{"formula": "SiGeO4", "sg": "I41md", "xc": "HSE06@PBE", "calculated band gap [eV]": 4.99}
{"formula": "Zn2Hg2CdMg3Te8", "sg": "C2", "xc": "PBEsol+D3(BJ)", "E_f [eV/atom]": -0.34}
{"formula": "high-temperature clinoenstatite (MgSiO3)", "sg": "C2/c", "case": "(001) surface, 7.4 Å film", "xc": "PBE+D3", "VBM depth below vacuum [eV]": 5.74}
{"formula": "InCu2ScO4", "sg": "C2/m", "xc": "MACE-MPA-0 (machine-learned potential)", "remark": "without LO-TO splitting", "top zone-centre optical mode [cm-1]": 635}
{"formula": "GaLu2Mg (110) surface", "sg": "Fm-3m", "case": "t_film = 5.0 Å", "xc": "DFT-PBEsol", "surface energy per unit area [J/m²]": 1.15}
{"formula": "AlGaInAs3", "case": "film with its surfaces parallel to the (10-10) planes, ≈7-Å-thick layer with the outermost As substituted by P, indices in the ordered crystal's lattice basis", "xc": "HSE03", "calculated E_g^dir [eV]": 1.765}
{"formula": "Al4GaAs3Sb2 (11-20) surface", "sg": "R3m", "case": "t_film = 4.2 Å", "xc": "PET-OMat-S (machine-learned potential)", "surface energy per unit area [J/m²]": 0.46}
{"formula": "ScAlN2", "sg": "P3m1", "case": "(11-20) surface, 5.0 Å film", "xc": "DFT-PBE", "VBM depth below vacuum [eV]": 4.26}
{"formula": "In2Zn", "sg": "I4/mcm", "xc": "DFT (LDA)", "electronic DOS in a window of about ±0.2 eV centered on the Fermi energy [states/eV per atom]": 0.400}
{"formula": "alpha-PtO2", "sg": "P-3m1", "case": "2D sheet, 4L", "xc": "r2SCAN+D3(BJ)", "VBM depth below vacuum [eV]": 7.25}
{"formula": "3R-MoSSe", "case": "2D sheet, 3L", "xc": "optB86b-vdW", "remark": "doubtful", "conduction band minimum below the vacuum level [eV]": 5.84}
{"formula": "HfSn3S8", "sg": "C2/m", "case": "sheet, 1 layer", "xc": "DFT-PBE", "VBM depth below vacuum [eV]": 6.90}
{"formula": "zinc-blende GaP", "sg": "F-43m", "case": "(110) surface, 11.7 Å film", "xc": "DFT-PBE", "VBM depth below vacuum [eV]": 5.32, "measured": "ionisation energy 6.01 eV ((110) face)"}
{"formula": "cubic SnO2", "sg": "Pa-3", "xc": "DFT-PBEsol", "E_f [eV/atom]": -1.67, "measured": "SnO2 (tetragonal, P42/mnm): formation enthalpy -577.63 kJ/mol (298 K)"}
{"formula": "Rb4IrAuC4", "sg": "P-3m1", "case": "(11-20) surface, 8.3 Å film", "xc": "DFT-PBE", "mean distance to the closest neighbouring atom [Å]": 2.116, "geometric slab thickness excluding atomic radii [Å]": 5.685, "minimum distance between any two atoms [Å]": 1.278}
{"formula": "NbTaCoO6", "sg": "Cm", "xc": "DFT-PBEsol", "V/N [Å³/atom]": 12.0}
{"formula": "Al2Se3 (010) surface", "sg": "Cc", "case": "t_film = 10.0 Å", "xc": "CHGNet 0.3.0 (machine-learned potential)", "surface energy per unit area [J/m²]": 0.23}
{"formula": "Nb4C2PS", "sg": "P-6m2", "case": "N_C, 1-in-8 doping, with +2.4% equibiaxial strain parallel to (0001)", "xc": "DFT-PBE", "lattice parameter a [Å]": 3.382, "c [Å]": 11.37, "average nearest-neighbor distance at the 6-coordinate dopant site [Å]": 2.246, "atomic volume change ΔΩ/Ω_0 [%]": -0.139}
{"formula": "SnGe3SSe3", "sg": "Pm", "case": "neutral Ge vacancy (next to 1 S and 2 Se), 32-atom cell, from the pure elements", "xc": "rVV10", "E_form [eV]": 1.78}
{"formula": "HfSeS", "sg": "P-3m1", "xc": "revPBE", "calculated largest energy gap near the Fermi level [eV]": 0.220, "calculated energy gap between occupied and unoccupied states [eV]": 0.220}
{"formula": "Al2CuNi (110) surface", "sg": "P4/mmm", "case": "t_film = 4.1 Å", "xc": "DFT-PBEsol", "electron work function [eV]": 4.78}
{"formula": "MgSnO2", "sg": "Pm", "case": "neutral O vacancy (site 4 of 6), 24-atom cell, from the pure elements", "xc": "r2SCAN+D3(BJ)", "E_form [eV]": 6.50}
{"formula": "Sn3GeSe4", "sg": "Cm", "case": "2D sheet, 2L", "xc": "DFT-PBE", "remark": "doubtful", "conduction band minimum below the vacuum level [eV]": 3.45}
{"formula": "GaAlN2", "sg": "P3m1", "case": "C substituting for N (site 3 of 6), 1 in 24", "xc": "RPBE", "remark": "doubtful: it includes the strain energy of another functional's geometry", "substitution energy [eV]": 4.08}